Calculated properties

Compound  Symmetry  System  Method  Remark  Result  experimental value
trigonal Ti₃Pt₂NiGe₃  P3m1  -  r2SCAN-L  -  electron effective mass m* 2.07 m_0  -
hexagonal Mn₄AgC₂As  P6̄m2  -  PET-OMat-S (machine-learned potential)  -  compression modulus 160 GPa  -
MgSb4  P21/c  -  PET-MAD-S 1.6 (machine-learned potential)  -  VRH shear modulus G 20.25 GPa; Young's modulus (Voigt–Reuss–Hill average) 50.47 GPa; Poisson's ratio (Hill) 0.246; vL (polycrystal) 3.338 km/s; transverse elastic wave velocity in the polycrystal 1.938 km/s; Debye temperature derived from elastic moduli 202.7 K  -
orthorhombic magnesium silicon nitride  Pna2₁  external pressure of 4 GPa  PBEsol  -  computed direct band gap 4.688 eV  MgSiN2 (Pna21): smallest direct gap 6.35 eV (film, optical transmittance)
trigonal Al₄NP₂As  P3m1  -  r²SCAN  doubtful: the gap is so narrow that the bands may be inverted  electron effective mass m* 0.19 m_0  -
orthorhombic In₇AlN₈  Amm2  -  PBEsol  -  compression modulus 142 GPa  -
Y5CoAg4  P4/mmm  -  PBEsol+DMFT  -  largest long-lived d-shell local moment in the paramagnetic state 0.693 Bohr magnetons; highest instantaneous on-site magnetic moment of the d electrons 1.574 Bohr magnetons; quasiparticle mass enhancement 1.454  -
orthorhombic CdHg₃Se₃Te  Amm2  -  MACE-MPA-0+D3(BJ) (machine-learned potential)  -  formation enthalpy -0.25 eV per atom  -
tetragonal In₄GaN₅  I4̄  -  SevenNet-l3i5+D3(BJ) (machine-learned potential)  -  VRH shear modulus G 53.23 GPa; Young's modulus (Voigt–Reuss–Hill average) 141.7 GPa; stiffness matrix element C11 197.3 GPa; stiffness matrix element C12 101.7 GPa; stiffness matrix element C13 121.3 GPa; stiffness matrix element C33 177.6 GPa  -
cubic tin ditelluride (SnTe₂)  Pa3̄  input geometry: Pbca  r2SCAN+rVV10  -  mass density 5.791 g/cm3; average nearest-neighbor distance ⟨dNN⟩ 2.911 Å; a-axis length 7.541 Å; shortest Sn–X distance (X any atom) 3.178 Å  -
hexagonal In₂SbAs  P6̄m2  -  HSE06  doubtful: it includes the strain energy of another functional's geometry  formation enthalpy -0.02 eV per atom  -
monoclinic Mo₃PtS₇Te  Pm  -  rev-vdW-DF2  -  cell volume per atom 19.8 Å^3/atom  -
trigonal Ag₂Si₃  P3̄m1  -  MGGAC  -  density of states within about 0.2 eV of the Fermi energy 0.267 states/eV per atom  -
FeCoPd6  P4/mmm  -0.75% biaxial strain in the (001) plane  MS-B86bl  -  magnetic moment 0.91 μ_B/atom  -
tetragonal Ag₂ZnO₄  I4₁/a  -  MACE-MPA-0 (machine-learned potential)  -  formation enthalpy -0.45 eV per atom  -
monoclinic InSeF  C2/m  -  SCAN+rVV10  -  electron effective mass m* 0.24 m_0  -
monoclinic Cd₅HgS₃Te₃  Cm  +1.6% biaxial strain parallel to (001)  r²SCAN  -  directionally averaged hole effective mass (harmonic mean) 0.280 m_0; strain energy per atom 2.647 meV per atom; average in-plane stress (σxx + σyy)/2 (tensile > 0) 0.949 GPa  -
tetragonal Mo₂Al₃  I4/mmm  fixed Fe₂Al₃ cell  PBEsol  doubtful  density of states within about 0.2 eV of the Fermi energy 0.832 states/eV per atom  -
trigonal In₂Fe₂STe₃  P3m1  -  LDA  -  magnetic moment 0.55 μ_B/atom  -
orthorhombic hafnia (HfO₂)  Pca2₁  -1.5% strain applied along the [001] axis  HSE06  -  computed direct band gap 6.381 eV; directionally averaged hole effective mass (harmonic mean) 1.869 m_0; strain energy per atom 2.808 meV per atom; uniaxial stress σ (positive in tension) -5.380 GPa  unstrained HfO2 (phase not stated): smallest direct gap 5.9 eV
SnC  P63mc  +1.6% uniaxial strain along [11-20]  SevenNet-0 (machine-learned potential)  -  cell volume per atom 16.5 Å^3/atom  -
cubic CuCr₄AlSe₈  F4̄3m  -1% strain applied along the [110] axis  LDA  -  maximum local spin moment 3.250 Bohr magnetons  -
tetragonal Co₃PtN  P4̄m2  -  PBEsol+DMFT  not the ground state  computed energy gap 0.00 eV  -
monoclinic Ag₄Ba₂SrCaBi₄  C2/m  -  SevenNet-0 (machine-learned potential)  -  lowest optical phonon frequency at Γ (imaginary shown as negative) 28.97 cm^-1  -